Calculated properties

According to WC, TiMoC (P3m1, trigonal) (remark: doubtful: it includes the strain energy of another functional's geometry) has an enthalpy of formation of -0.52 eV atom⁻¹.
According to PBE, HgTaO3 (Pm-3m, cubic) has an atomic volume of 13.2 Å^3/atom.
At the MACE-MPA-0 (machine-learned potential) level, HfZrO4 (R-3m) (at 4.5 GPa) shows a softest optical mode frequency at q = 0 (negative if unstable) of 98.87 cm-1.
At the PBE level, ZrSiO4 (P2) shows a calculated Eg (direct) of 4.937 eV.
At the rev-vdW-DF2 level, B6N5P (R32, rhombohedral) shows a directionally averaged hole effective mass (harmonic mean) of 0.464 m₀.
At the PBE level, Hf3ZrO8 (P-4m2, tetragonal) ((001) plane strained biaxially by -1%) shows an atomic volume of 11.2 Å^3/atom.
According to PBEsol, tetragonal perovskite CaMnO3 (remark: doubtful) has an effective mass of electrons of 0.38 m₀.
At the r2SCAN+rVV10 level, AlPb2TaO6 (Amm2, orthorhombic) (remark: doubtful) shows an effective mass of electrons of 0.47 m₀.
According to PBEsol, a 2D form of V2O2ClBr (strained +2.4% along both in-plane axes) has a magnetic moment per atom of 0.67 μ_B/atom.
According to WC, Ga2TeS (P4/mmm, tetragonal) (under an applied pressure of 1 GPa) has a density of electronic states g(E) within roughly 0.2 eV on either side of the Fermi level of 0.321 states/eV per atom and a mean Fermi speed of 9.383 10⁵ m/s.
According to PBEsol, Co2HfSi2 (I4/mmm, tetragonal) has an atomic volume of 13.1 Å^3/atom.
According to PBE+U, MgCdCrO4 (Imma) has an enthalpy of formation of -2.03 eV atom⁻¹.
According to PET-OMat-S (machine-learned potential), Ag5PS4I2 (Amm2, orthorhombic) has a softest optical mode frequency at q = 0 (negative if unstable) of 10.01 cm-1.
At the PBE+D3(BJ) level, Si8C3Ge5 (Cm, monoclinic) ((001) plane strained biaxially by -1.2%) shows a calculated band gap of 0.00 eV.
At the r2SCAN+D3(BJ) level, W4S3Se4Te (P3m1, trigonal) (under an applied pressure of 1.5 GPa) shows a volumetric strain of -2.922 %.
According to SevenNet-l3i5 (machine-learned potential), Mg2Si (Fm-3m) has an arithmetic mean of the Voigt and Reuss shear moduli of 24.96 GPa, a modulus of elasticity (Hill average) of 65.42 GPa, a stiffness matrix element C11 of 90.84 GPa, a stiffness matrix element C12 of 40.80 GPa, a stiffness matrix element C44 of 24.93 GPa and a polycrystalline Poisson's ratio ν (Hill average) of 0.310. Experimentally, Mg2Si (Fm-3m) has a shear modulus of 47.6 GPa (single crystal, isotropic average of measured single-crystal elastic constants), a Young's modulus of 120 GPa (antifluorite), a C11 of 121 GPa, a C12 of 22 GPa (300 K), a C44 of 46.4 GPa (sound velocities) and a Poisson's ratio of 0.18.
According to RPBE, CuInF2Cl2 (P4mm, tetragonal) (remark: doubtful: it includes the strain energy of another functional's geometry) has an enthalpy of formation of -1.13 eV atom⁻¹.
According to SevenNet-0+D3(BJ) (machine-learned potential), MgCdGa4O8 (F-43m, cubic) has an arithmetic mean of the Voigt and Reuss shear moduli of 55.88 GPa, a modulus of elasticity (Hill average) of 151.1 GPa, a stiffness matrix element C11 of 210.3 GPa, a stiffness matrix element C12 of 149.5 GPa, a stiffness matrix element C44 of 83.97 GPa and a polycrystalline Poisson's ratio ν (Hill average) of 0.352.
At the HSE06 level, Zn5SSe3Te (Imm2, orthorhombic) ((001) plane strained biaxially by +3%) shows a calculated band gap of 2.23 eV.
At the SevenNet-0 (machine-learned potential) level, LuYIn4Ga2 (Pmm2) (+3% biaxial strain in the (001) plane) shows an atomic volume of 23.4 Å^3/atom.
At the MACE-MPA-0 (machine-learned potential) level, RhCuAl2 (P4/mmm, tetragonal) shows an arithmetic mean of the Voigt and Reuss shear moduli of 64.84 GPa, a modulus of elasticity (Hill average) of 170.2 GPa, a stiffness matrix element C11 of 195.2 GPa, a stiffness matrix element C12 of 126.5 GPa, a stiffness matrix element C13 of 124.1 GPa and a stiffness matrix element C33 of 222.7 GPa.
At the PBE level, Sc2CaSnO6 (R3) shows a calculated band gap of 3.43 eV.
At the PBEsol level, SiO2 (P1, triclinic) ((001) plane strained biaxially by -1.2%) shows an atomic volume of 17.0 Å^3/atom. As measured, unstrained SiO2 (P1) has a volume of 14.74 Å³/atom (diffraction).
At the r2SCAN level, Ta (Fm-3m, cubic) (remark: doubtful: the cell is unstable against strain in DFT) shows a stiffness matrix element C11 of 128.0 GPa, a stiffness matrix element C12 of 234.5 GPa and a stiffness matrix element C44 of 83.17 GPa.